Simulation summary

compound; symmetry; case; theory; calculated Eg [eV]; experiment
(0 1 0) Al1 Ni2 Pt3 surface; Cmmm, No. 65; 5.8 Å thick layer; r²SCAN; 0.0; -
(11-20) B1 Ga1 N1 P1 surface; P3m1, No. 156; 4.8 Å thick layer; HSE12s+SOC; 2.1; -
MgCu4P2; -; (001) film, about 9 Å thick (on the ordered crystal's own axes), with Ca for the outermost Mg; HSE; 0.0; -
Ga1 In1 Se2; Pmm2, No. 25; nanosheet, 1-layer slab; HISS; 2.8; -
InGaSb2; I-42d; (110) surface, 11.2 Å film; HSE03; 0.9; bulk Ga0.5In0.5Sb (alloy, F-43m): band gap = 0.34 eV
P2 Sr1 Zn2; P-3m1, No. 164; -; HSE; 1.5; band gap = 1.7 eV (powder, diffuse reflectance)
C2 Ge1 Si1; P-4m2, No. 115; -; HSE; 2.3; -
lapieite (CuNiSbS3); -; (0 1 0) slab, 3.7 Å thick layer; r2SCAN+SOC; 0.2; -